Calculated properties

## ScTiTaO6 in Pc
r²SCAN, of the electrons alone, at long wavelengths results
refraction index: 2.267
linear birefringence: 0.115

## svyatoslavite (Al₂CaO₈Si₂)
r²SCAN, of the electrons alone, at long wavelengths results
refraction index: 1.576
linear birefringence: 0.034
lab value: refractive index 1.581 (svyatoslavite, at 589 nm, greatest principal value); Al2CaO8Si2 (P-1): size of the birefringence 0.01334 (at 589 nm, universal stage)

## marshite (CuI)
r²SCAN, of the electrons alone, at long wavelengths results
refraction index: 2.387
linear birefringence: 0.000
lab value: refractive index 2.392 (zincblende, at 532 nm)

## LuRbS₂ in R3̄m
r²SCAN, of the electrons alone, at long wavelengths results
refraction index: 2.128
linear birefringence: 0.212

## BO₂Rb in Fd3̄m
PBEsol, of the electrons alone, at long wavelengths results
refraction index: 1.849
linear birefringence: 0.000

## Al₂S₃ in R3̄c
r²SCAN, of the electrons alone results
refraction index: 2.537
linear birefringence: 0.041

## AgBaCl₆La in P6̄
PBEsol, of the electrons alone results
refraction index: 1.993
linear birefringence: 0.034

## Ho₂O₆TiZn in P2₁/m
r²SCAN, of the electrons alone, at long wavelengths results
refraction index: 2.211
linear birefringence: 0.089

## GeLi₂MgS₄ in Pmn2₁
r²SCAN, of the electrons alone results
refraction index: 2.021
linear birefringence: 0.054

## rhombohedral CsF₃Pb
r²SCAN, of the electrons alone, at long wavelengths results
refraction index: 1.669
linear birefringence: 0.003
lab value: CsF3Pb (Pm-3m): refractive index 1.599 (powder, at 589 nm, grain immersion)

## BiGeO₆Sb in P312
r²SCAN, of the electrons alone, at long wavelengths results
refraction index: 2.152
linear birefringence: 0.000

## NaNdO₆Ti₂ in Pmn2₁
r²SCAN, of the electrons alone, at long wavelengths results
refraction index: 2.369
linear birefringence: 0.072

## Cu₂O₅S₂Sc₂Sr₃ in I4/mmm
r²SCAN, of the electrons alone, at long wavelengths results
refraction index: 2.258
linear birefringence: 0.133

## BaF₆LuNa in P312
r²SCAN, of the electrons alone, at long wavelengths results
refraction index: 1.423
linear birefringence: 0.001

## KNaB2O4 in R-3
r²SCAN, of the electrons alone, at long wavelengths results
refraction index: 1.530
linear birefringence: 0.101

## Li3AlF6 in C2/m
r²SCAN, of the electrons alone, at long wavelengths results
refraction index: 1.385
linear birefringence: 0.009
lab value: Li3AlF6 (Pna21): refractive index 1.3714

## F₇Lu₂Rb in Cmmm
r²SCAN, of the electrons alone, at long wavelengths results
refraction index: 1.469
linear birefringence: 0.011

## BiCs₂O₆Re in R3
r²SCAN, of the electrons alone, at long wavelengths results
refraction index: 1.833
linear birefringence: 0.097

## NbO₅P in P2/m
r²SCAN, of the electrons alone, at long wavelengths results
refraction index: 1.937
linear birefringence: 0.118

## C₂HfN₄ in Pbcn
r²SCAN, of the electrons alone, at long wavelengths results
refraction index: 2.027
linear birefringence: 0.590

## AgLiMoO₄ in Imma
r²SCAN, of the electrons alone results
refraction index: 2.073
linear birefringence: 0.198

## defect chalcopyrite Al₂CdS₄
r²SCAN, of the electrons alone, at long wavelengths results
refraction index: 2.156
linear birefringence: 0.029

## B₂F₂O₃Pb in P31m
r²SCAN, of the electrons alone, at long wavelengths results
refraction index: 1.800
linear birefringence: 0.007

## KAsS2 in Cc
r²SCAN, of the electrons alone results
refraction index: 2.084